Computed values

Compound	Symmetry	Method	Result	measured
Rb<sub>2</sub>AgFeCl<sub>6</sub>	I4/m, no. 87	r2SCAN+U+rVV10	volume 25.5 Å³/atom	-
InGa<sub>3</sub>O<sub>3</sub>N<sub>2</sub>	P6<sub>3</sub>mc, no. 186	r2SCAN meta-GGA	density 6.42 g/cm³; energy above competing phases 27 meV/atom; cohesive energy 4.58 eV/atom	-
Li<sub>2</sub>ZnCl<sub>4</sub>	I-42m, no. 121	r2SCAN+rVV10	density 2.35 g/cm³; energy above competing phases 21 meV/atom; cohesive energy 3.26 eV/atom	-
NpAuHg	P6<sub>3</sub>/mmc, no. 194	r2SCAN meta-GGA	largest atomic moment 3.90 μB; magnetisation 0.00 T; size of the spin polarisation at Fermi level 0.0 %; lead of parallel spins over the best other order -109 meV per magnetic atom	-
α-K<sub>2</sub>AgF<sub>4</sub>	-	r2SCAN meta-GGA	volume 17.9 Å³/atom	volume = 17.95 Å³/atom (200 K, diffraction)
MnRhPtZn	P4mm	GGA-PBEsol	density 12.79 g/cm³; states at Fermi level 0.30 per eV per atom	-
Sc<sub>2</sub>BeC<sub>2</sub>	I4/mmm, no. 139	GGA-PBE	net moment 0.00 μB/atom	-
half-Heusler LuNiSb	-	HSE06 hybrid DFT	calculated band gap 0.34 eV	-
Li2S2	Pnnm	HSE06 hybrid DFT	calculated band gap 2.75 eV	-
ThFeSi	I4<sub>1</sub>md, no. 109	r2SCAN meta-GGA	largest atomic moment 2.33 μB; magnetisation 0.00 T; size of the spin polarisation at Fermi level 0.0 %; lead of parallel spins over the best other order -46.6 meV per magnetic atom	-
cubic CsLiMoO<sub>4</sub>	-	HSE06 hybrid DFT	energy of formation -2.19 eV/atom	-
Be2CrF6	C2/m	r2SCAN+U	net moment 0.00 μB/atom	-
MgCr<sub>2</sub>Te<sub>4</sub>	Fd-3m, no. 227	r2SCAN+rVV10	largest atomic moment 3.17 μB; magnetisation 0.36 T	-
SrAs<sub>2</sub>S<sub>4</sub>	P1, no. 1	r2SCAN meta-GGA	net moment 0.00 μB/atom	-
MnPdF<sub>6</sub>	R-3, no. 148	r2SCAN+U	density 4.55 g/cm³; energy above competing phases -12 meV/atom	-
VCrNi<sub>2</sub>Si<sub>2</sub>	P2<sub>1</sub>/m, no. 11	r2SCAN meta-GGA	energy of formation -0.53 eV/atom	-
CuS	P-3m1	r2SCAN+rVV10	energy of formation -0.10 eV/atom	CuS (P63/mmc): formation enthalpy = -53.1 kJ/mol (298 K)
SiHBr3·H2O	P1	rVV10	volume 20.3 Å³/atom	-
Ti<sub>4</sub>Co<sub>5</sub>Si<sub>2</sub>As<sub>2</sub>	Cmm2, no. 35	r2SCAN meta-GGA	density 6.55 g/cm³; energy above competing phases 109 meV/atom; cohesive energy 5.09 eV/atom; states at Fermi level 0.37 per eV per atom	-
Ba2ZrB4O10	C2	r2SCAN meta-GGA	volume 10.6 Å³/atom	-
NaAlSiS<sub>4</sub>	I-4, no. 82	GGA-PBE	density 2.10 g/cm³; cohesive energy 4.03 eV/atom	-
RaBaPo2Te2	C2	r2SCAN+rVV10	energy of formation -1.28 eV/atom	-
Sr4HgCdSn2	R-3m	r2SCAN meta-GGA	net moment 0.00 μB/atom	-
Y<sub>2</sub>Mn<sub>2</sub>Fe<sub>15</sub>	R-3m, no. 166	r2SCAN meta-GGA	largest atomic moment 3.57 μB; magnetisation 1.96 T; size of the spin polarisation at Fermi level 63 %; lead of parallel spins over the best other order 48 meV per magnetic atom	-